Calculated properties

According to r2SCAN, Ni4RuAl5 (P4/mmm) has a compression modulus of 183 GPa.

At the r2SCAN level, scandium (Sc) (R-3m) shows a compression modulus of 56 GPa. Experiment gives Sc (P63/mmc) a bulk modulus of 56.6 GPa (CRC Handbook value).

At the r2SCAN level, Ti5Si (Cmmm) shows a compression modulus of 121 GPa.

According to r2SCAN, LaRuAsF (P4/nmm) has a compression modulus of 117 GPa.

According to r2SCAN+rVV10, vacancy-ordered double perovskite rubidium hexabromopalladate has a compression modulus of 19 GPa.

According to r2SCAN, Fe3Co (P4/nmm) has a compression modulus of 192 GPa.

At the r2SCAN level, YHf3Rh4 (R-3m) shows a compression modulus of 124 GPa.

According to r2SCAN, ordered TiIn0.8Ga0.2 (P4/mmm) has a compression modulus of 101 GPa.

According to r2SCAN+rVV10, tantalum triselenide (TaSe3) (P2_1/m) has a compression modulus of 54 GPa.

At the r2SCAN level, La4Ni2In3 (P2/m) shows a compression modulus of 52 GPa.

According to r2SCAN+U, LaCoF5 (C2/c) has a compression modulus of 81 GPa.

According to r2SCAN, Sc4Ni3Rh (Pmmm) has a compression modulus of 124 GPa.